Task: estimate the G0W0 from r²SCAN, plus r²SCAN's shift by spin-orbit coupling result for Sn2Ta2O7 in Fd-3m (on the r2SCAN structure).
Answer: theoretical least direct gap 2.61 eV

In the lab, RbCaF3 (Pm-3m) shows a band gap of 10.9 eV.
Task: estimate the MS2 result for cubic RbCaF3.
Answer: theoretical least direct gap 7.08 eV

As measured, Tl2SnS3 (C2/m) has a band gap of 1.44 eV (monoclinic).
Q: What does QSGW with the vertex give for Tl2SnS3 in #12 (r2SCAN+rVV10 optimized structure)?
A: The theoretical least direct gap is 2.11 eV.

Measurements on YTaO4 (C2/c) find an optical gap of 5.0 eV (single crystal, absorption edge from Tauc plots of polarized transmittance).
Q: What does B3LYP give for M'-YTaO4?
A: The theoretical least direct gap is 6.39 eV.

When AlAs (F-43m) is measured, the smallest direct gap is 3.01 eV (300 K).
Task: estimate the r²SCANh result for AlAs.
Answer: theoretical least direct gap 3.15 eV

Task: estimate the G0W0 from r²SCAN+U result for rock-salt CrN (geometry optimized with r2SCAN).
Answer: theoretical least direct gap 1.99 eV

Task: estimate the DFT-PBE result for SbF3 in #40.
Answer: theoretical least direct gap 4.72 eV

Q: What does r²SCANh give for Ag2VI3O11 in #61?
A: The theoretical least direct gap is 2.02 eV.

Task: estimate the r²SCANh result for Cu2ZnSnS4 in #82.
Answer: theoretical least direct gap 1.22 eV

Task: estimate the PBE0 result for CsTa3O6(SeO3)2 in #164.
Answer: theoretical least direct gap 4.97 eV

Experiment gives SbO2 (Pna21) a band gap of 3.26 eV (powder, UV-vis absorption at room temperature).
Task: estimate the B3LYP result for SbO2 in #33.
Answer: theoretical least direct gap 3.54 eV

Q: What does r²SCANh give for brownmillerite Sr2Co2O5 in #46?
A: The theoretical least direct gap is 2.04 eV.

Experimentally, ZnGa2Se4 (I-4) has a band gap of 2.2 eV (defect chalcopyrite, 298 K, approximate).
Task: estimate the CAM-B3LYP result for defect chalcopyrite ZnGa2Se4 in I-4 (on the r2SCAN structure).
Answer: theoretical least direct gap 4.98 eV

As measured, CuBr (F-43m) has a band gap of 3.08 eV.
Q: What does PBE0 give for gamma-CuBr in #216?
A: The theoretical least direct gap is 2.84 eV.

Q: What does r²SCAN+rVV10, corrected for spin-orbit coupling give for K3NaSn3Se8 in #125?
A: The theoretical least direct gap is 1.76 eV.

Measurements on Ag2WO4 (Fd-3m) find a band gap of 3.21 eV (powder, diffuse reflectance).
Q: What does HSE06+D3 give for gamma-Ag2WO4 (remark: D3 may have made this false)?
A: The theoretical least direct gap is 3.35 eV.